Calculated properties

| crystal | symmetry | case | experiment | method | remark | result |
|---|---|---|---|---|---|---|
| In4As3Sb | Pmm2 | neutral F interstitial, 32-atom cell, from the pure elements | - | r²SCAN+D4 | - | formation energy -2.71 eV |
| mercury zinc selenide Hg$_2$ZnSe$_3$ | P3m1 | (11-20) surface plane, slab thickness = 10.5 Å | - | r2SCAN | - | ionization energy 5.65 eV |
| NbCr$_2$Mn$_3$Ru$_6$ intermetallic | C2/m | - | - | r2SCAN | doubtful: it includes the strain energy of another functional's geometry | energy of mixing from NbMnRu2 and CrMnRu2 in the P4/mmm structure 2.171 meV/atom |
| sodium lithium nickel oxide NaLiNiO$_2$ | P3m1 | - | - | r2SCAN | - | net magnetic moment 0.40 μB/atom |
| V8Mo | I4/mmm | (100) surface, 8.9 Å film | - | r2SCAN | - | surface energy 2.72 J/m2 |
| Ru$_5$Co intermetallic | R32 | (10-10) surface plane, slab thickness = 8.0 Å | - | r2SCAN | - | surface energy 3.16 J/m2 |
| In4GaAs2Sb3 | Imm2 | (010) surface, 8.9 Å film | - | HSE06 | - | electron affinity 4.02 eV |
| lead cadmium selenide PbCdSe$_2$ | R3m | Sb-for-Se substitution (3-fold site), site fraction 1/14 | - | SCAN+rVV10 | - | theoretical widest gap near the Fermi level 0.577 eV; theoretical gap between filled and empty levels 0.000 eV |
| CoPdNi$_3$ intermetallic | Cm | - | - | HISS | - | density of states within about 0.2 eV of the Fermi level 0.283 states/eV per atom; spin polarisation near the Fermi level -26.46 %; largest spin moment on one atom 2.271 μB |
| Se$_2$S | P2$_1$ | Cl-for-Se substitution (site 2 of 2), site fraction 1/24 | - | LDA | - | net spin moment of the cell 0.997 μB; largest spin moment on one atom 0.416 μB |
| potassium lithium arsenide KLi$_2$As | Pmmn | - | - | LDA | - | bulk modulus 25 GPa |
| Pt$_4$Cu$_3$Al intermetallic | C2/m | (100) surface plane, slab thickness = 9.9 Å | - | HSE06 | doubtful: it includes the strain energy of another functional's geometry | surface energy 1.83 J/m2 |
| Pd3Ni | P63/mmc | (0001) surface, 6.6 Å film | - | r2SCAN | - | mean distance to the nearest neighbour 2.645 Å; distance between the film's outermost nuclei 4.428 Å; shortest distance between two atoms 2.583 Å |
| TiCuAl$_5$ intermetallic | R3m | Ge-for-Al substitution (site 4 of 5), site fraction 1/20 | - | r²SCAN+D3(BJ)-ATM | - | density of states within about 0.4 eV of the Fermi level 0.542 states/eV per atom |
| CaSn2Te3 | P-3m1 | - | - | MACE-MPA-0 (machine-learned potential) | - | lowest optical phonon at the zone centre (negative if imaginary) 30.63 cm⁻¹ |
| Al$_{15}$GeC$_8$O$_8$ | R-3m | - | - | rMS-RPBEl | - | theoretical widest gap near the Fermi level 0.775 eV; theoretical gap between filled and empty levels 0.000 eV |
| InSbSe$_3$ | P3m1 | 2D form, 2-layer | - | LDA | doubtful | ionization energy 4.99 eV |
| LaRhSiN | P4/nmm | neutral Si-on-Rh antisite defect, 32-atom simulation cell, with respect to the elemental phases | - | r²SCAN+D3(BJ)-ATM | - | formation energy 2.14 eV |
| sodium silver gallium sulfide NaAgGa$_2$S$_4$ | I-4 | neutral Ag-on-Ga antisite defect (site 1 of 2), 32-atom supercell | - | LDA | doubtful: the moment doesn't fit the electron count, so bands are partly filled on this k-mesh | net spin moment of the cell 1.324 μB; largest spin moment on one atom 0.180 μB |
| cobalt gallium germanide Co$_3$Ga$_2$Ge | Cmmm | - | - | PBEsol | - | density of states within about 0.4 eV of the Fermi level 0.575 states/eV per atom; spin polarisation near the Fermi level 16.79 %; largest spin moment on one atom 0.540 μB |
| TiGaAl | I41/amd | neutral Al vacancy, 24-atom cell, from the pure elements | - | r²SCAN+D3(BJ) | - | formation energy 2.24 eV |
| lanthanum silver aluminum germanide LaAgAl$_4$Ge$_2$ | R-3m | (10-10) surface plane, slab thickness = 4.9 Å | - | LDA | - | theoretical band gap 0.00 eV |
| calcium zinc gallium silicide Ca$_2$Zn$_4$Ga$_3$Si | P-4m2 | neutral vacant Zn site (site 3 of 3), 30-atom supercell | - | PBEsol | - | density of states within about 0.4 eV of the Fermi level 0.309 states/eV per atom |
| zirconium indium carbide Zr$_6$InC | R-3 | (11-20) surface plane, slab thickness = 8.5 Å | - | HSE06 | - | work function 3.42 eV |
| rubidium silver mercury selenide RbAgHgSe$_2$ | C2/m | (010) surface plane, slab thickness = 6.6 Å | - | r2SCAN | - | electron affinity 3.04 eV |
| Rh$_2$Sn intermetallic | Pnma | (001) surface plane, slab thickness = 8.0 Å | - | SOGGA | - | density of states within about 0.2 eV of the Fermi level 1.102 states/eV per atom |
| Fe$_2$Co$_4$CGe$_2$ | I4/mmm | - | - | PET-OMat-S (machine-learned potential) | - | elastic constant C44 101.2 GPa; Poisson's ratio (Hill average) 0.291; longitudinal speed of sound in a polycrystal 6.081 km/s; transverse speed of sound in a polycrystal 3.303 km/s; elastic Debye temperature 498.9 K |
| silver zinc phosphate (AgZnPO$_4$) | I-4 | - | - | HSEsol | - | theoretical smallest direct gap 4.246 eV; hole mass (harmonic mean over directions) 3.796 m_e |
| In2ZrI6 | R-3 | sheet, 4 layers | - | HISS | - | electron affinity 3.96 eV |
| vanadium tungsten silicide VW$_2$Si$_6$ | C222 | (001) surface plane, slab thickness = 19.3 Å | - | TASK | - | density of states within about 0.2 eV of the Fermi level 0.312 states/eV per atom |
| barium triselenide (BaSe$_3$) | Cmcm | (001) surface plane, slab thickness = 14.6 Å | bulk BaSe3 (P-421m): smallest direct gap 1.7 eV (powder, optical absorption edge) | vdW-DF3-opt1 | - | theoretical smallest direct gap 0.512 eV |
| Pt$_3$Au intermetallic | Pmmm | neutral Au-on-Pt antisite defect (next to 2 Au and 10 Pt), 32-atom supercell | - | r2SCAN | - | density of states within about 0.4 eV of the Fermi level 1.116 states/eV per atom |